SevenNet-l3i5 (machine-learned potential) predicts that pyrochlore In<sub>2</sub>Ir<sub>2</sub>O<sub>7</sub> has a bulk elastic modulus of 179 GPa.
r2SCAN+rVV10 gives the (001) surface of La3Co (Pnma) (9.7 Å film) an electron work function of 2.5 eV.
DFT (LDA) predicts that the (110) surface of B2 ScAg (Pm-3m) (14.4 Å film) has an electron work function of 3.3 eV.
PET-MAD-S 1.6 (machine-learned potential) gives Te substituting for S (next to 1 Cd and 3 Hg) in MgCdHg6S8 (P-42m) (1 in 16) a substitution energy E<sub>sub</sub> of 0.4 eV.
DD-RSH-CAM predicts that delafossite YCuO2 (R-3m) has a calculated widest band gap in the vicinity of the Fermi level of 5.001 eV and a calculated HOMO-LUMO gap of 5.001 eV. Experiment gives YCuO2 (phase not stated) an optical gap of 3.5 eV.
MS0 predicts that the (101) surface plane of SrNi<sub>4</sub>Ga<sub>2</sub> (I4/mcm) (13.1 Å thick layer) (remark: doubtful: it includes the strain energy of another functional's geometry) has a surface formation energy of 1.3 J/m^2.
DFT (LDA) gives ZrNi6Si4 (P-6m2) (remark: doubtful: the average over energy may be far from the value at the Fermi level itself, and can even change the other way) a DOS near E<sub>F</sub> (about ±0.4 eV) of 0.503 states/eV per atom.
DFT-HSE06 predicts that Sc2Se3 (Fddd) has a mass density of 4.480 g/cc, a ⟨d<sub>NN</sub>⟩ of 2.685 Å, a cell length a of 7.727 Å, a unit-cell parameter b of 10.88 Å, a lattice parameter c of 23.06 Å and a Se–neighbour distance averaged over the 4 closest atoms of 2.704 Å. In the lab, it shows a density of 4.55 g/cm³ (Sc2S3 type, orthorhombic, 298 K) and a = 7.668, b = 10.846 Å (diffraction cell quoted from ICSD 651804, on the paper's own axes).
DFT-r2SCAN predicts that Zr<sub>3</sub>Sn (Pmmn) has an enthalpy of formation of -0.4 eV per atom.
r2SCAN+D3(BJ) predicts that In<sub>3</sub>Al<sub>2</sub>As<sub>4</sub>Sb (Imm2) has an enthalpy of formation of -0.4 eV per atom.
DFT-PBEsol predicts that ordered Hf<sub>0.125</sub>Ti<sub>0.875</sub>N (Cmmm) has a DOS near E<sub>F</sub> (about ±0.4 eV) of 0.410 states/eV per atom.
rev-vdW-DF2 predicts that HfTiSnSe<sub>5</sub>S (Cm) has a DOS near E<sub>F</sub> (about ±0.4 eV) of 0.258 states/eV per atom and an E<sub>mix</sub> (ref. HfTiSnS<sub>6</sub> and HfTiSnSe<sub>6</sub>, both Cm) of -4.812 meV per atom.
EV93 predicts that Ga-site Ge in GaNaTe2 (I-42d) (site fraction 1/8) has a net μ<sub>spin</sub> per cell of 0.996 μ_B and a maximum spin magnetic moment on a single atom of 0.138 μ_B.
N12 predicts that the (100) surface plane of Mg<sub>2</sub>CdZn<sub>2</sub>Se<sub>5</sub> (Imm2) (4.1 Å thick layer) has a CBM depth below vacuum of 3.1 eV.
GAM gives the (100) surface plane of Au<sub>3</sub>GaSn (P2<sub>1</sub>/m) (10.9 Å thick layer) (remark: doubtful: it includes the strain energy of another functional's geometry) a surface formation energy of 0.1 J/m^2.
PBEsol+SOC predicts that the (110) surface plane of RhNiCuZn (F-43m) (4.1 Å thick layer) has a total magnetic moment per atom of 0.2 Bohr magnetons per atom.
DFT-PBEsol predicts that HfNi<sub>2</sub>Te<sub>3</sub> (C2/m) has a DOS near E<sub>F</sub> (about ±0.4 eV) of 0.774 states/eV per atom.
DFT-r2SCAN predicts that Mg<sub>12</sub>S<sub>10</sub>TeSe (C2) has an E<sub>mix</sub> (ref. Mg<sub>6</sub>S<sub>5</sub>Se and Mg<sub>6</sub>S<sub>5</sub>Te, both C222) of 1.123 meV per atom.
DFT-r2SCAN predicts that the (010) surface plane of alpha-Nb<sub>2</sub>C (Pnma) (6.1 Å thick layer) has a surface formation energy of 3.2 J/m^2.
PET-OMat-S (machine-learned potential) predicts that Mg<sub>3</sub>RuPd<sub>2</sub>In<sub>2</sub>Ge (Amm2) has a G<sub>H</sub> of 30.06 GPa, a polycrystalline Young's modulus (Hill) of 80.53 GPa, a largest normal-mode wavenumber at the simulation cell's Brillouin-zone center of 260.6 cm⁻¹, an E<sub>mix</sub> (ref. Mg<sub>3</sub>RuPd<sub>2</sub>Ge<sub>3</sub> and Mg<sub>3</sub>RuPd<sub>2</sub>In<sub>3</sub>, both P-62m) of -11.08 meV per atom, a Poisson's ratio from the Hill-averaged bulk and shear moduli of 0.339 and a polycrystalline longitudinal sound velocity of 4.199 km/s.
PBEsol+DMFT predicts that the (110) surface of ZrNi2Sn (Fm-3m) (4.4 Å film) has a maximum dynamically screened moment of a d shell in the paramagnetic state of 0.066 μ_B, a largest unscreened (instantaneous) d-shell local moment of 1.011 μ_B and a mass enhancement m*/m of 1.156.
rev-vdW-DF2 predicts that a substitutional Al impurity at the Sn site (Al<sub>Sn</sub>) (site 1 of 3) in La<sub>2</sub>Pd<sub>3</sub>ZnSn<sub>4</sub> (C222) (on 1 of 12 sublattice sites) (remark: doubtful: it includes the strain energy of another functional's geometry) has a substitution energy E<sub>sub</sub> of -0.6 eV.
BEEF-vdW gives a neutral I monovacancy (V<sub>I</sub>) (site 1 of 2) in KBa<sub>2</sub>TlI<sub>6</sub> (R3) (30-atom supercell, referenced to the pure elements) (remark: doubtful: it includes the strain energy of another functional's geometry) an E<sub>f</sub> of 3.4 eV.
DFT-PBEsol predicts that the (11-20) surface of Ni2AuInSb (P3m1) (8.5 Å film) has an electron work function of 4.6 eV.